Simulation summary

crystal & symmetry & system & theory & remark & result & observed \\
\hline
MgSb2Se4 & C2/m & - & a learned potential, harmonic, on a structure that the potential relaxed and DFT didn't & - & lowest optical phonon at Γ (negative if imaginary) by a learned potential 12 cm⁻¹; highest phonon at Γ without the LO shift by a learned potential 282 cm⁻¹; lowest phonon among the waves that double the cell (negative if imaginary) by a learned potential 8 cm⁻¹; most imaginary phonon (negative, or 0 if there is none) by a learned potential 0 cm⁻¹; top of the phonon spectrum by a learned potential 297 cm⁻¹; mean phonon frequency by a learned potential 137 cm⁻¹ & - \\
LaHgI5 (lanthanum mercury iodide) & C2/m & - & HSE06+D3 & - & theoretical least direct gap 2.18 eV; theoretical band gap with spin-orbit coupling 1.99 eV; density 6.39 g/cm³; energy above competing phases 32 meV/atom & - \\
Ba-Ga-Al compound BaGa3Al & I-4m2 & - & phonons alone in r2SCAN, at 300 K & - & mean free path of electrons at 300 K in r2SCAN 11.5 nm & - \\
CsCd4Sb3 & P4/mmm & - & r2SCAN & - & volume 32.8 Å³ per atom & - \\
TlScTe2 (thallium scandium telluride) & R-3m & - & r2SCAN, of the electrons alone, at long wavelengths & - & birefringence 0.116; refractive index 3.320 & - \\
CsNaHg2P2 & Ibam & - & r2SCAN & - & volume 32.1 Å³ per atom & - \\
ZnGa2SnP4 (zinc gallium tin phosphide) & Pm & - & a calculation of effective masses (r2SCAN on HSE06's structure, without spin-orbit coupling) & - & hole mass in the lightest direction 0.16 mₑ; hole mass in the heaviest direction 42.15 mₑ; holes' distance to the next band at their edge 0.19 eV; electrons' least distance to the next band, among the states near their edge 0.46 eV; holes' least distance to the next band, among the states near their edge 0.16 eV; mean mass of the heavier carrier in r2SCAN 0.37 mₑ & - \\
RbNi2CoO6 & P-31m & temperature: 300 & Boltzmann equation in r2SCAN+U & - & mean lattice thermal conductivity at 300 K by the Boltzmann equation in r2SCAN+U 40.64 W/(m K); share of the lattice thermal conductivity that is tunnelling between modes at 300 K by the Boltzmann equation in r2SCAN+U 2 % & - \\
SrNb2Se4 & Pmn21 & - & r2SCAN+rVV10 & - & theoretical band gap 0.66 eV & - \\
ScTa2NSe5 & P-1 & - & r2SCAN+rVV10 & - & energy of formation -1.10 eV per atom & - \\
CsNb9Se18 & P-3m1 & wavelength: 555, thickness: 200 & r2SCAN, for the best-conducting or the mean polarisation & above a zero of ε1 at 0.26 eV that is too damped to count & energy of the lowest plasmon for the best-conducting or the mean polarisation 7.27 eV & - \\
Zn2VN3 (zinc vanadium nitride) & Cmc21 & temperature: 300, grain: 20 & Boltzmann equation in r2SCAN & - & mean lattice thermal conductivity at 300 K by the Boltzmann equation in r2SCAN 25.87 W/(m K); lattice thermal conductivity in its worst direction at 300 K by the Boltzmann equation in r2SCAN 24.58 W/(m K); ratio of the best direction's lattice thermal conductivity to the worst's at 300 K by the Boltzmann equation in r2SCAN 1.10; mean width of the phonons, as a share of their frequency, at 300 K by the Boltzmann equation in r2SCAN 1.3 %; share of the lattice thermal conductivity that is tunnelling between modes at 300 K by the Boltzmann equation in r2SCAN 1 %; lattice thermal conductivity in r2SCAN at 300 K in grains of 20 nm 4.2 W/(m K) & - \\
N3S2Ti5 & R-3m & - & r2SCAN & - & energy of formation -1.76 eV per atom & - \\
Ca2Pb4Se3Br6 & P-3m1 & - & r2SCAN+rVV10 & - & mean electron mass 0.32 electron masses & - \\
GeLaSi & I-4m2 & - & isotropic Eliashberg theory in PBEsol & - & superconducting temperature by isotropic Eliashberg theory 4.2 K & - \\
zinc cyanamide & P3121 & - & r2SCAN & - & volume 13.2 Å³ per atom & ZnCN2 (I-42d): volume 13.16 Å³/atom (293 K, diffraction) \\
AcNaSb2Se & P21/m & - & r2SCAN+rVV10 & - & volume 28.2 Å³ per atom & - \\
CaNi2As2 (calcium nickel arsenide) & I4/mmm & - & r2SCAN, from the Fermi surface & - & mean plasma frequency 4.85 eV & plasma energy 4.34 eV (single crystal, in the basal plane, 300 K, ab-plane reflectance) \\
Pb2Bi2HgSe5 (lead bismuth mercury selenide) & R-3m & - & r2SCAN & - & density 7.75 g/cm³; energy above competing phases 22 meV/atom; cohesive energy 2.79 eV/atom & - \\
Hg3HfCl6 (mercury hafnium chloride) & C2/m & - & HSE06+D3 & - & theoretical band gap 2.71 eV & - \\
I2Nb2SSe & Imm2 & - & r2SCAN+rVV10 with independent particles and r2SCAN+rVV10's gap & - & electronic permittivity by independent particles 11.54; spread of the onset of absorption between polarisations 0.34 eV & - \\
LiMg2Au & Fm-3m & wavelength: 633, thickness: 10 & PBEsol & - & least plasma energy over polarisations 7.33 eV; ratio of the second-greatest to the greatest of the three principal plasma energies 1; width of the clear window above the lowest plasmon 0.00 eV; reflectance at 633 nm 85 %; plasmonic quality −ε1/ε2 at 633 nm 3.21; lightness L* 82 & - \\
OsPS & P21/c & temperature: 300 & r2SCAN & - & lattice thermal conductivity in its best direction at 300 K by the Boltzmann equation in r2SCAN 44.88 W/(m K); lattice thermal conductivity in r2SCAN at 300 K in the worst direction 39.25 W/(m K); ratio of the lattice thermal conductivity in r2SCAN at 300 K in the best direction to that in the worst 1.1; mean lattice thermal conductivity with one isotope of each element at 300 K by the Boltzmann equation in r2SCAN 43.90 W/(m K); mean width of the phonons, as a share of their frequency, in r2SCAN at 300 K 0.3 %; share of the heat-carrying phonons' scattering that is by four-phonon collisions at 300 K by the Boltzmann equation in r2SCAN 1 % & - \\
PtSeTe & P-3m1 & - & r2SCAN+D4 & - & volume 23.4 Å³ per atom & - \\